HISS run on Sc₃Ir₂Tl (No. 123) finished: density of states within about 0.4 eV of the Fermi level = 0.244 states/eV per atom
r²SCAN run on Nb₄Ta₃TiSi₄ (No. 12) (remark: doubtful: the cell and its end members may not have kept one structure) finished: energy of mixing from NbTiSi and NbTaSi in the I4/mmm structure = -3.676 meV/atom
SOGGA run on Al₄Sb₃As (No. 166) (remark: without LO-TO splitting) finished: highest zone-center phonon = 284 cm-1
r²SCAN run on HfZrAu₂ (No. 47) finished: calculated band gap = 0.00 eV
GFN1-xTB (tight binding) run on chalcopyrite GaAlP₂, -1.5% biaxial strain in the (001) plane finished: volume = 21.6 Å³/atom
optPBE-vdW run on tantalum(IV) selenide (TaSe₂) (No. 166), +3% biaxial strain in the (0001) plane finished: density of states within about 0.2 eV of the Fermi level = 0.673 states/eV per atom, mean Fermi velocity = 4.092 10⁵ m/s, energy relative to the unstrained cell = 17.19 meV/atom, mean in-plane stress, positive in tension = 3.720 GPa
HSE run on TiNi₂ (No. 227) finished: Poisson's ratio (Hill average) = 0.330, longitudinal speed of sound in a polycrystal = 6.381 km/s, transverse speed of sound in a polycrystal = 3.215 km/s, elastic Debye temperature = 466.3 K
SevenNet-0 (machine-learned potential) run on NiZnGa (No. 131) finished: volume = 15.2 Å³/atom
GGA-PBEsol run on CdSnTe₂ (No. 166) finished: resistivity at 300 K = 73.6 μΩ cm
r²SCAN run on HfZrSi₂O₈ (No. 82), -2.4% biaxial strain in the (001) plane finished: energy relative to the unstrained cell = 18.88 meV/atom, mean in-plane stress, positive in tension = -13.14 GPa
MACE-MPA-0 (machine-learned potential) run on LaTiNi₂Ge₂ (No. 164) finished: bulk modulus = 110 GPa
PBEsol+SOC run on LaRu₂Sb₂ (No. 139) finished: density of states within about 0.2 eV of the Fermi level = 0.515 states/eV per atom
GW (G0W0@r²SCAN) run on Ba₅SSe₄ (No. 71) (remark: doubtful: differences from other cells or methods may come from unequal k-meshes, smearings or other settings) finished: calculated smallest direct gap = 3.247 eV
HSE run on Sn₂PbSi (No. 122) finished: formation energy = 0.18 eV/atom
PET-OMat-S (machine-learned potential) run on gallium sesquioxide (Ga₂O₃) (No. 12) (remark: without LO-TO splitting) finished: highest zone-center phonon = 687 cm-1 [lab value: Ga2O3 (monoclinic beta, C2/m): highest zone-centre phonon 766.7 cm⁻¹ (single crystal, 300 K, Raman scattering)]
HSE run on CsBaCO3F (P-6m2), on the lattice of CsSrCO3F finished: mean distance to the nearest neighbour = 1.882 Å, mean distance from the Ba site to its 8 nearest neighbours = 2.654 Å
r²SCAN run on Na2SnGeCl6 (R3), -1.5% uniaxial strain along [1-100], other dimensions held finished: mean distance to the nearest neighbour = 2.530 Å, shortest distance from Sn to its first shell of neighbours = 2.570 Å, longest distance from Sn to its first shell of neighbours = 2.574 Å
r²SCAN run on BeAu2I3Br (Cm) (remark: doubtful: this method may have relaxed the cell to another structure than the given one) finished: hole mass (harmonic mean over directions) = 0.734 m_e
r²SCAN run on HfZrTi₂N₄ (No. 47) finished: density of states within about 0.2 eV of the Fermi level = 0.404 states/eV per atom
PET-OMat-S (machine-learned potential) run on TiPdGe (No. 189), +1% uniaxial strain along [11-20], other dimensions held finished: energy relative to the unstrained cell = 0.981 meV/atom, uniaxial stress, positive in tension = 2.005 GPa
GGA-PBEsol run on MgCd₂Zn₃S₆ (No. 25) finished: bulk modulus = 69 GPa
GGA-PBEsol run on SrMn2Cl6 (P-31m) finished: magnetic moment = 1.11 μB/atom
HSEsol+SOC run on CaGa₂Si₂ (No. 164), on the lattice of LaGa2Si2 finished: calculated band gap = 0.00 eV
r²SCAN run on YZn₂Al₂ (No. 139) finished: density of states within about 0.2 eV of the Fermi level = 0.259 states/eV per atom, shear modulus (Hill average) = 55.88 GPa, Young's modulus (Hill average) = 138.7 GPa, elastic constant C11 = 153.8 GPa, elastic constant C12 = 41.76 GPa, elastic constant C13 = 68.03 GPa